DFT results

formula & space group & system & functional & ionisation energy [eV] & observed \\
\hline
orthorhombic germanium monosulfide & Pnma & nanosheet, 4-layer & MS2 & 4.96 & GeS (orthorhombic layered, Pnma): ionisation energy = 5.74 eV (XPS) \\